First-principles data

crystal	symmetry	system	lab value	theory	remark	result
As3 Hg2 P1	P2_1, #4	(101) surface plane	-	DFT (r2SCAN)	-	ionization energy 4.83 eV
Cs1 O24 Ti4 Tl1 V6	R-3, #148	-	-	r2SCAN+U	-	bulk modulus B 48 GPa
Al1 Sb1	Pbam, #55	(010) surface plane	Al1 Sb1 (F-43m): ionisation energy 5.2 eV	r2SCAN+rVV10	-	ionization energy 5.14 eV
W3O5(PO4)2	P-1	-	-	r2SCAN+rVV10	the magnetic order is undecided	largest site-resolved magnetic moment 0.27 μB; μ_0M 0.06 T; magnitude of the spin polarisation P at the Fermi energy 40 %; energy change from FM to the most stable non-FM ordering 1 meV per magnetic atom
La1 O6 Ta3	P6_322, #182	gap: HSE06, wavelength: 589, thickness: 500	-	an independent-particle absorption spectrum (r2SCAN, shifted to HSE06's gap)	-	calculated offset of the absorption edge above E_g 0.51 eV; 589 nm refractive index 2.96; birefringence at 589 nm 0.866
Ge3 In1 O4 Sc4	P-4m2, #115	(103) surface plane	-	DFT (r2SCAN)	-	surface energy 0.83 J m⁻²
Au6 Sn5	C2/c, #15	start: r²SCAN	-	G0W0@r2SCAN	-	G0W0 electron lifetime at 2 eV 12.9 fs; G0W0 electron inelastic scattering length at 2 eV 8.4 nm; inelastic lifetime τ of 2 eV holes in the G0W0 approximation 11.4 fs; inelastic scattering length of holes at 2 eV in the G0W0 approximation 5.9 nm; G0W0 electron inelastic scattering length at 5 eV 1.2 nm
Bi3 Li1 S5	C2/m, #12	-	-	r2SCAN+rVV10	without LO-TO splitting	highest-frequency Γ mode without LO–TO splitting 366 cm-1
Ge5Si	Pbam	-	-	DFT (r2SCAN)	-	ΔH_f 0.04 eV atom⁻¹
orthorhombic IrSi	-	-	-	DFT (r2SCAN)	-	modulus of rigidity (G) 96 GPa; Young's modulus E 252 GPa
BiCuTe2	P3m1	temperature: 300, bands: hse06, carriers: holes, doping: 19	-	perturbation theory (r2SCAN)	-	ε_inf specified in the AMSET settings 26.5
Li1 S1 Sn1	C2/m, #12	wavelength: 980, thickness: 1500, diameter: 20, bias: 2, gap: HSE06, bands: hse06	-	AMSET (on HSE06's bands)	-	μ_n (photodiode) 276.2 cm²/(V s); hole mobility in the photodiode 284.3 cm²/(V s)
As1 Ba1 Ge1 Sb1 Sn1	P4_2, #77	temperature: 300, bands: hse06, doping: 19	-	Boltzmann transport at a constant relaxation time (r2SCAN's bands fitted to HSE06's, with spin-orbit coupling)	-	n-type Seebeck coefficient S (10¹⁹ cm⁻³, 300 K, CRTA) -279 μV/K; conductivity mass of electrons (n = 10¹⁹ cm⁻³, T = 300 K) 0.31 m_0; n-type complexity factor N_v*K* at room temperature and n = 10¹⁹ cm⁻³ 4.7; n-type PF_max (300 K, τ = 10 fs) 12.4 μW/(cm K²); (S²σ)_max for electron doping along the highest-PF axis (CRTA, τ = 10 fs, T = 300 K) 17.4 μW/(cm K²); n-type PF_best/PF_worst at room temperature and the optimal doping for the best axis 7.1
Ba1 K4 P6 Zn6	P312, #149	-	-	DFT (r2SCAN)	-	mean atomic volume 25.3 A^3/atom
LiCo4AlO8	F-43m	temperature: 300, grain: 20, mass of: Li, mass: 28.0	-	Boltzmann equation in r2SCAN+U, with Li's mass set to 28	-	average lattice thermal conductivity at room temperature (BTE, r2SCAN+U) with the atomic mass of one element changed 66.34 W/(m·K); κ_L along the highest-κ_L direction with one element's mass modified (BTE, r²SCAN+U, 300 K) 66.34 W/(m·K); smallest principal value of the lattice thermal conductivity tensor at room temperature from the Boltzmann transport equation with r²SCAN+U and a modified mass for one element 66.34 W/(m·K); ratio of κ_ph in the most conductive direction to that in the least conductive at room temperature with one element assigned a different mass (BTE, r2SCAN with Hubbard U) 1.00; average isotopically pure lattice thermal conductivity at room temperature (BTE, r2SCAN+U, atomic mass of one element modified) 67.78 W/(m·K); average phonon linewidth-to-frequency ratio at room temperature from the r2SCAN+U Boltzmann transport equation with the mass of one element modified 0.30 %
Se2 Sn1	I-42d, #122	-	Se2 Sn1 (P-3m1): volume 25.73 Å³/atom (diffraction)	r2SCANh	-	mean atomic volume 32.4 A^3/atom